Q: What does r²SCAN give for Rh2AuGe [Fm-3m]?
A: The volume is 15 Å^3/atom.

Q: What does OFR2 give for BaIr [Pnma]?
A: The volume is 30 Å^3/atom.

Q: What does LDA give for In$_{3}$GaAs$_{3}$Bi [P4/mmm]?
A: The volume is 23 Å^3/atom.

Q: What does r2SCAN+rVV10 give for Hf$_{2}$TiNi$_{4}$Ge$_{4}$ [Immm] (-0.8% uniaxial strain along [010])?
A: The volume is 14 Å^3/atom.

As measured, Ti5Te4 (I4/m) has a volume of 21.65 Å³/atom (diffraction).
Q: What does r²SCAN give for Ti5Te4 [I4/m]?
A: The volume is 22 Å^3/atom.

Task: estimate the MS-PBEl result for MgCu5S5Se [P3m1] (-0.75% biaxial strain in the (0001) plane).
Answer: volume 19 Å^3/atom

Task: estimate the LDA result for ScGe$_{2}$ [C2/m].
Answer: volume 19 Å^3/atom

Task: estimate the r²SCAN result for ordered In$_{0.25}$Ga$_{0.75}$Sb$_{0.5}$As$_{0.5}$ [P3m1].
Answer: volume 27 Å^3/atom

Q: What does SevenNet-0+D3(BJ) (machine-learned potential) give for HfPtO$_{4}$ [I4$_{1}$md]?
A: The volume is 12 Å^3/atom.

Q: What does r²SCAN give for TiV$_{5}$Mo$_{2}$ [I4/mmm]?
A: The volume is 14 Å^3/atom.

Q: What does GGA-PBEsol give for Cs$_{2}$MnF$_{4}$ [I4/mmm]?
A: The volume is 19 Å^3/atom.

Task: estimate the MACE-MPA-0 (machine-learned potential) result for IrPdGe$_{2}$Si$_{2}$ [R$\bar{3}$m].
Answer: volume 17 Å^3/atom